## VSnS2Se2 [P3m1, No. 156], +2% (0001) biaxial strain
PBEsol results
net magnetic moment: 0.17 μB/atom

## HgAlO2 [R-3m, No. 166]
r2SCAN results
density: 9.268 g/cm³
mean distance to the nearest neighbour: 2.145 Å
lattice constant a: 2.882 Å
lattice constant c: 19.40 Å
mean distance from the Hg site to its 12 nearest neighbours: 2.850 Å

## In5BSbPAs4 [Pm]
PET-OMat-S (machine-learned potential) results
formation energy: 0.01 eV/atom

## PtPdSi2 [Cc, No. 9], +2% (010) biaxial strain
MACE-MPA-0 (machine-learned potential) results
energy relative to the unstrained cell: 7.797 meV/atom
mean in-plane stress, positive in tension: 4.064 GPa

## B2NP [P-6m2], at 3 GPa
PET-MAD-S 1.6+D3(BJ) (machine-learned potential) results
remark: without LO-TO splitting
highest zone-center phonon frequency: 1406 cm-1

## MgCdPb2O4 [Pm, No. 6]
PBE results
static dielectric constant: 11.5

## GaVTe4 [P2/m]
PW91 results
density of states within about 0.4 eV of the Fermi level: 0.557 states/eV per atom
largest spin moment on one atom: 1.604 μB

## Ta3Nb4TiC4 [P3m1, No. 156]
MACE-MPA-0 (machine-learned potential) results
shear modulus (Hill average): 92.41 GPa
Young's modulus (Hill average): 245.8 GPa
elastic constant C11: 423.7 GPa
elastic constant C12: 160.7 GPa
elastic constant C13: 146.4 GPa
elastic constant C33: 415.2 GPa

## Ta2Nb4AsP5 [Cm, No. 8], ε_[001] = +0.5%, uniaxial
PBE results
energy relative to the unstrained cell: 0.213 meV/atom
uniaxial stress, positive in tension: 0.925 GPa

## B2 LaHg
AM05 results
volume: 28.1 Å³/atom
measured: volume 28.25 Å³/atom (diffraction)

## ordered In0.25Al0.75N [Cm, No. 8], ε = +3% along [010], all other strain components zero
LAK results
hole mass (harmonic mean over directions): 1.428 m_e

## platinous sulfide (PtS), 2D slab
LDA results
density of states within about 0.2 eV of the Fermi level: 0.547 states/eV per atom